{"compound": "alpha-MoNa2O4", "measured": "optical gap = 4.57 eV (absorption edge from [F(R)hv]^2 plot, UV-Vis diffuse reflectance)", "method": "PBE+U", "calculated band gap [eV]": 4.37}
{"compound": "ClO3PbV", "space_group": "Pnma", "measured": "band gap = 2.25 eV (powder, diffuse reflectance)", "method": "HSEsol", "calculated band gap [eV]": 3.25}
{"compound": "AsI3", "space_group": "R-3", "system": "geometry: r2SCAN-rVV10", "measured": "band gap = 2.54 eV (single crystal, linear extrapolation to 0 K)", "method": "r²SCANh", "calculated band gap [eV]": 2.84}
{"compound": "Ba6SbB3S12", "space_group": "P21/c", "method": "RPBE", "remark": "it relaxed far from the starting structure", "calculated band gap [eV]": 2.68}
{"compound": "δ-S3Y2", "space_group": "P2_1/m", "measured": "band gap = 2.58 eV (monoclinic)", "method": "HSE06+D3", "calculated band gap [eV]": 2.27}
{"compound": "vacancy-ordered double perovskite Cs2TeBr6", "space_group": "Fm-3m", "measured": "optical gap = 1.9 eV (powder, absorption edge)", "method": "HSE06, corrected for spin-orbit coupling", "calculated band gap [eV]": 2.68}
{"compound": "CrP4", "space_group": "C2/c", "method": "vdW-DF3-opt2", "calculated band gap [eV]": 0.00}
{"compound": "La2S5Zr", "space_group": "Pnma", "system": "with r2SCAN cell and atomic positions", "method": "G0W0 from r²SCAN", "calculated band gap [eV]": 2.30}
{"compound": "Ba2O18Te3V4", "space_group": "C2/c", "system": "with r2SCAN cell and atomic positions", "method": "HSE06 with spin-orbit coupling", "calculated band gap [eV]": 4.18}
{"compound": "RbSe2Tb", "space_group": "R-3m", "method": "PBE+D3", "remark": "4f levels left out", "calculated band gap [eV]": 1.84}
{"compound": "Eu2Ge2OS6Zn", "space_group": "P-42_1m", "measured": "band gap = 2.35 eV (powder, diffuse reflectance)", "method": "r²SCANh", "calculated band gap [eV]": 1.19}
{"compound": "O7Re2", "space_group": "P2_12_12_1", "method": "r²SCAN0", "calculated band gap [eV]": 5.41}